DFT results

| Formula | Space group | Method | Remark | Theoretical VBM–CBM gap [eV] | observed |
|---|---|---|---|---|---|
| monoclinic Al2BeSiN4 | #7 | DD-RSH-CAM | - | 7.39 | - |
| trigonal TaTiYO6 | #143 | r²SCANh | - | 4.82 | - |
| Y4Sb3Te5 | P-4m2 | r²SCAN+rVV10 | - | 0.00 | - |
| rhombohedral Ta2ZrMg2O9 | #167 | HSE | - | 5.63 | - |
| trigonal CoFe3Si4 | #144 | r²SCAN | - | 0.00 | - |
| orthorhombic AlY3Te6 | #36 | HSE | - | 1.71 | - |
| monoclinic Al2AgGe2As5 | #5 | r²SCAN | - | 0.69 | - |
| rhombohedral VAl2S4 | #166 | HSE | - | 1.82 | - |
| monoclinic Ge5P12Se5 | #6 | HSE | - | 1.07 | - |
| rhombohedral W2Cd2K2Te4I3Cl3 | #146 | r²SCAN+rVV10 | - | 1.00 | - |
| Sc3Mg2AlB12 | P6/mmm | r²SCAN | - | 0.00 | - |
| trigonal Cs3ScP2O8 | #164 | HSE | - | 6.08 | - |
| PbCu2MgSnTe4 | Cm | r²SCAN+rVV10 | - | 0.15 | - |
| tetragonal Zn2Pm3 | #123 | r²SCAN | 4f levels left out | 0.00 | - |
| rhombohedral Bi4Te3S3 | #160 | r²SCAN+rVV10 | without spin-orbit coupling | 0.54 | Bi2Te1.5S1.5 (alloy, R-3m): band gap = 0.2 eV (ARPES at 10-80 K) |
| hexagonal PbMg2As2 | #194 | HSE06 with spin-orbit coupling | - | 0.48 | - |